Simulation summary

As measured, SiO2 (phase not stated) has an electron affinity of 0.9 eV. LDA predicts that a (0001) slab of quartz (silicon(IV) oxide) (P3_221) (5.5 Å thick film) has an electron affinity of 5.12 eV.

PBE predicts that a (100) slab of InBi (indium monobismuthide) (P4/nmm) (14.7 Å thick film) (remark: doubtful) has a density of states within about 0.2 eV of the Fermi level of 0.471 states/eV per atom.

rev-vdW-DF2 gives neutral V_Ge (site 3 of 5) in SnSi4Ge5 (Cm) (periodic cell with 30 atoms) a density of states within about 0.4 eV of the Fermi level of 0.207 states/eV per atom.

Experimentally, Si3N4 (β, P63/m) has a bulk modulus of 234 GPa (ceramic, hot-pressed, textured). PBEsol gives willemite-II trisilicon tetranitride (I-43d) a bulk modulus of 261 GPa.

PBE gives Ta_Hf in HfTiSi4 (hafnium titanium silicide) (F222) (1-in-6 replacement) a substitution energy of -0.08 eV.

optB86b-vdW predicts that Cd2Bi2O4BrCl (Pm) has a mean electron effective mass of 0.58 m_e.

EAM (force field) predicts that the (010) intermetallic TiPtCuAl3 surface (Amm2) (7.4 Å thick film) has a surface energy of 1.32 J/m2.

When bulk SnS (orthorhombic, Pnma) is measured, the band gap is 1.1 eV (approximate). HSE06 predicts that a (010) slab of SnS (stannous sulfide) (Pnma) (6.0 Å thick film) has a calculated band gap of 1.08 eV.

PBEsol gives intermetallic NiMn (P4/mmm) (remark: doubtful) a density of states within about 0.4 eV of the Fermi level of 0.961 states/eV per atom.

PBEsol gives PbCdTe2 (lead cadmium telluride) (R-3m) a bulk modulus of 50 GPa.

r2SCAN predicts that a (10-10) slab of ZrN (zirconium(III) nitride) (P6_3/mmc) (5.5 Å thick film) has a density of states within about 0.2 eV of the Fermi level of 0.307 states/eV per atom.

MACE-MPA-0 (machine-learned potential) predicts that HfZrTa2O8 (hafnium zirconium tantalum oxide) (I-4) has a volume of 11.5 Å³/atom.

LDA predicts that Zn4Hg4S4TeSe3 (P3m1) (remark: doubtful: it includes the strain energy of another functional's geometry) has an energy of mixing from ZnHgSSe and ZnHgSTe in the P3m1 structure of 1.179 meV/atom.

r2SCAN gives a freestanding sheet of Nb2W2Te3Se5 (remark: doubtful: it includes the strain energy of another functional's geometry) an energy of mixing from NbWSe4 and NbWTe4 as such sheets of 15.67 meV/atom.

PBE gives neutral V_Si (site 1 of 2) in GeSi2N4 (P2_1/m) (periodic cell with 28 atoms) a mean outward shift of the defect site's first shell of neighbours of 0.118 Å and a largest shift of a host atom of 0.204 Å.

B3LYP predicts that Bi_Ge (site 2 of 2) in HfZrGe2O8 (I-4) (1-in-4 replacement) has a calculated widest gap near the Fermi level of 2.509 eV, a calculated gap between filled and empty levels of 1.278 eV, a net spin moment of the cell of 1 μB and a largest spin moment on one atom of 0.170 μB.

PBE gives a (010) slab of Sc2InAlN4 (scandium indium aluminum nitride) (C2/m) (6.4 Å thick film) a mean distance to the nearest neighbour of 2.021 Å, a distance between the film's outermost nuclei of 4.861 Å and a shortest distance between two atoms of 1.906 Å.

RPBE+D3 gives SnSTe (P3m1) a density of states within about 0.4 eV of the Fermi level of 0.369 states/eV per atom.

r2SCAN predicts that neutral Cd_Te (next to 3 Mg and 1 Zn) in MgCdZnTe3 (magnesium cadmium zinc telluride) (P3m1) (relative to the pure elements, supercell of 24 atoms) has a formation energy of 4.44 eV.

PBE+D3(BJ) gives Bi substituting for Mo (next to 6 Se) in W2Mo2Se7Te (P3m1) (1 in 6) a lattice constant a of 3.367 Å, a lattice constant c of 25.66 Å, a mean distance from the doped site to its 6 nearest neighbours of 2.827 Å and a change in volume per atom of 3.312 %.

PBE predicts that a sheet of Al5GaSe4S2 (remark: doubtful) has an electron affinity of 4.02 eV.

PET-OMat-S+D3(BJ) (machine-learned potential) gives WSTe (R3m) a formation energy of -0.46 eV/atom.

PBEsol gives P_O (5-fold site) in ZrGeO4 (zirconium orthogermanate) (F222) (doped with 25% phosphorus, biaxially strained by +1.5% in the ordered crystal's own (110) plane) a calculated gap between filled and empty levels of 0.000 eV.

As measured, GeS (Pnma) has an electron affinity of 4.11 eV (photoemission ionisation energy minus band gap). PBE0@PBE predicts that a freestanding sheet of orthorhombic germanium(II) sulfide (1L) has an electron affinity of 2.72 eV.